Computed values

Q: What does GGA-PBEsol give for HfSnO4 [P21/c, No. 14] (+3% [001] uniaxial strain)?
A: The lattice constant a is 5.821 Å, the lattice constant b is 4.700 Å, the lattice constant c is 5.935 Å, the density is 8.058 g/cm³, the mean distance to the nearest neighbour is 2.070 Å and the shortest distance from Hf to its first shell of neighbours is 2.078 Å.

Q: What does PET-OMat-S (machine-learned potential) give for Ag3Cu2NiSn2 [Pmm2, No. 25] (remark: without LO-TO splitting)?
A: The highest zone-center phonon frequency is 183 cm⁻¹.

Task: estimate the GGA-PBE result for RhIrO4 [Cmmm] (-1% biaxial strain in the (100) plane).
Answer: lattice constant a 6.420 Å, lattice constant b 6.380 Å, lattice constant c 3.120 Å, density 9.332 g/cm³, mean distance to the nearest neighbour 1.962 Å and shortest distance from Ir to its first shell of neighbours 1.956 Å

Q: What does GW (G0W0 from PBEsol) give for WMoSe4 [P-6m2] (-0.75% biaxial strain in the (0001) plane)?
A: The calculated band gap is 1.17 eV.
In experiments on Mo0.5W0.5Se2 (monolayer, P63/mmc), the optical gap is 1.57 eV (monolayer, 300 K, photoluminescence).

Task: estimate the LDA result for NaAgCl2 [P4/mmm, No. 123].
Answer: mean electronic relative permittivity 4.126, long-wavelength refractive index (mean over directions) 2.031 and birefringence (extraordinary less ordinary index) 0.005

Q: What does LDA give for H2SeO4 [P212121, No. 19] (+1% [010] uniaxial strain)?
A: The mean electron effective mass is 0.61 electron masses.

Task: estimate the GGA-PBEsol result for stranskiite (CuZn2As2O8) (+1.5% (010) biaxial strain).
Answer: longest distance from Cu to its first shell of neighbours 1.988 Å and strain normal to the (010) plane -1.556 %

Q: What does GGA-PBE give for Fe5Pt [P-3m1, No. 164]?
A: The density of states within about 0.2 eV of the Fermi level is 1.000 states/eV per atom, the spin polarisation near the Fermi level is -59.43 % and the largest spin moment on one atom is 2.793 μB.

Task: estimate the r²SCAN+rVV10 result for TiAg [P4/nmm, No. 129] (at the lattice parameters of TiCu).
Answer: calculated band gap 0.00 eV

Q: What does rev-vdW-DF2 give for ScInGaAlO6 [R3, No. 146] (+3% (0001) biaxial strain, out-of-plane dimension fixed)?
A: The calculated smallest direct gap is 2.687 eV.

Q: What does GGA-PBEsol give for Ge6SSe2Te3 [C2/m, No. 12]?
A: The formation energy is -0.15 eV per atom.

Q: What does LDA give for tetragonal bismuth iron oxide (remark: not the ground state)?
A: The net magnetic moment is 1.00 μB per atom.
Experimentally, BiFeO3 (perovskite) has a saturation moment per atom of 0.01 μB (in a saturating field, 5 K, weak ferromagnetism of canted antiferromagnet, epitaxial film, SQUID magnetometry).